{"compound": "Ti4CN3", "space_group": "C2/m", "system": "-0.8% uniaxial strain along [100]", "method": "GFN1-xTB (tight binding)", "volume [Å³/atom]": 9}
{"compound": "Y2OTe2", "space_group": "P-6m2", "system": "+2% uniaxial strain along [0001]", "method": "r²SCAN", "length of lattice vector a [Å]": 3.994, "c-axis lattice parameter [Å]": 10.21, "volumetric mass density [g/cm3]": 5.284, "average nearest-neighbour interatomic distance [Å]": 2.740, "minimum first-shell distance around Te [Å]": 3.030, "maximum first-shell Te–neighbour separation r_max [Å]": 3.142}
{"compound": "CrBSnO5", "space_group": "P3121", "method": "PBE+U", "volume [Å³/atom]": 13}
{"compound": "Ru6GeSi2", "space_group": "P-62m", "method": "PBE", "volumetric mass density [g/cm3]": 9.713, "average nearest-neighbour interatomic distance [Å]": 2.396, "length of lattice vector a [Å]": 6.126, "c-axis lattice parameter [Å]": 3.868, "average first-shell bond length around the Ru site [Å]": 2.739}
{"compound": "wurtzite GaSb", "space_group": "P63mc", "system": "-0.5% uniaxial strain along [0001]", "method": "PBE", "mean transverse strain ε_trans [%]": 0.083}
{"compound": "Mg4SnS3Te2", "space_group": "I4mm", "method": "LDA", "volumetric mass density [g/cm3]": 4.344, "average nearest-neighbour interatomic distance [Å]": 2.603, "length of lattice vector a [Å]": 3.948, "c-axis lattice parameter [Å]": 27.83, "average nearest-neighbor distance at the 6-coordinate Mg site [Å]": 2.791}
{"compound": "CrBC", "space_group": "R-3m", "method": "vdW-DF-cx", "formation energy [eV/atom]": 0.3}
{"compound": "La2MoFeSn2", "space_group": "P-4m2", "method": "PBE", "volume [Å³/atom]": 26}
{"compound": "zinc-blende GaAs", "system": "+6.75% shear strain between [110] and [001]", "method": "Tersoff (force field)", "strain energy [meV per atom]": 12.58, "shearing stress [GPa]": 2.641}
{"compound": "HfVSe4", "space_group": "P4/mmm", "method": "PBE+rVV10L", "remark": "doubtful", "DOS within ~0.2 eV of E_F [states/eV per atom]": 0.347, "DOS spin polarization near E_F [%]": 44.60}
{"compound": "Pb2SnTiO6", "space_group": "Amm2", "method": "MACE-MPA-0 (machine-learned potential)", "remark": "without LO-TO splitting", "highest-frequency Γ mode without LO–TO splitting [cm⁻¹]": 736}
{"compound": "In2Ga3Al3N8", "space_group": "Pm", "system": "-1% biaxial strain in the (001) plane", "method": "PET-OMat-S (machine-learned potential)", "volume [Å³/atom]": 12}
{"compound": "Ca2Pb3Sn3", "space_group": "P-4m2", "system": "-0.75% biaxial strain in the (001) plane", "method": "PBEsol", "volume [Å³/atom]": 27}
{"compound": "Co3SeSi2S", "space_group": "R3m", "method": "PBEsol", "volumetric mass density [g/cm3]": 6.353, "average nearest-neighbour interatomic distance [Å]": 2.220, "length of lattice vector a [Å]": 5.041, "c-axis lattice parameter [Å]": 12.26, "average first-shell bond length around the Si site [Å]": 2.511}
{"compound": "MnZnTe2", "space_group": "R3m", "method": "PET-OMat-S (machine-learned potential)", "remark": "not the ground state", "formation energy [eV/atom]": -0.3}
{"compound": "GaAl3N4", "space_group": "Pm", "system": "+2.4% uniaxial strain along [100]", "measured": "Al0.75Ga0.25N (alloy, wurtzite, P63mc): band gap = 5.25 eV (film, 300 K, deep-UV photoluminescence)", "method": "HSE06@PBE", "calculated electronic band gap [eV]": 4.7}
{"compound": "Hf2Ta2NbC5", "space_group": "R-3m", "system": "-2% biaxial strain in the (0001) plane", "method": "PBEsol", "DOS within ~0.2 eV of E_F [states/eV per atom]": 0.267, "strain energy [meV per atom]": 18.41, "mean biaxial stress (tension positive) [GPa]": -13.06}
{"compound": "ZrTiO4", "space_group": "I-4m2", "system": "+1.6% biaxial strain in the (001) plane", "measured": "unstrained ZrTiO4 (alloy, Pbcn): band gap = 3.65 eV (diffuse reflectance at room temperature)", "method": "HSE06", "calculated electronic band gap [eV]": 3.5}
{"compound": "nickeline (NiAs)", "system": "+1% biaxial strain in the (10-10) plane", "measured": "unstrained NiAs (P63/mmc): volume = 14.07 Å³/atom (diffraction)", "method": "r²SCAN", "volume [Å³/atom]": 14}
{"compound": "CoPt2Al", "space_group": "P3m1", "system": "at 10 GPa", "method": "PBEsol", "DOS within ~0.2 eV of E_F [states/eV per atom]": 0.967, "average v_F [10⁵ m/s]": 3.102, "DOS spin polarization near E_F [%]": -40.17, "maximum atom-resolved spin moment [Bohr magnetons]": 1.130}
{"compound": "Cd2SSe", "space_group": "Pmn21", "system": "+3.6% shear strain between [100] and [010]", "method": "r²SCAN", "calculated electronic band gap [eV]": 1.4}
{"compound": "ZrTaC2", "space_group": "Imma", "method": "PBEsol", "volume [Å³/atom]": 12}
{"compound": "Hf4ZrSe10", "space_group": "P-3m1", "system": "+1.2% biaxial strain in the (0001) plane", "method": "PBE+D3(BJ)", "length of lattice vector a [Å]": 3.767, "c-axis lattice parameter [Å]": 30.19, "volumetric mass density [g/cm3]": 7.138, "average nearest-neighbour interatomic distance [Å]": 2.680, "minimum first-shell distance around Hf [Å]": 2.677, "maximum first-shell Hf–neighbour separation r_max [Å]": 2.677}
{"compound": "TaVS5", "space_group": "Pm", "system": "at 6 GPa", "method": "PBEsol", "length of lattice vector a [Å]": 4.512, "unit-cell parameter b [Å]": 3.729, "c-axis lattice parameter [Å]": 7.299, "volumetric mass density [g/cm3]": 5.311, "average nearest-neighbour interatomic distance [Å]": 2.278, "minimum first-shell distance around S [Å]": 2.222}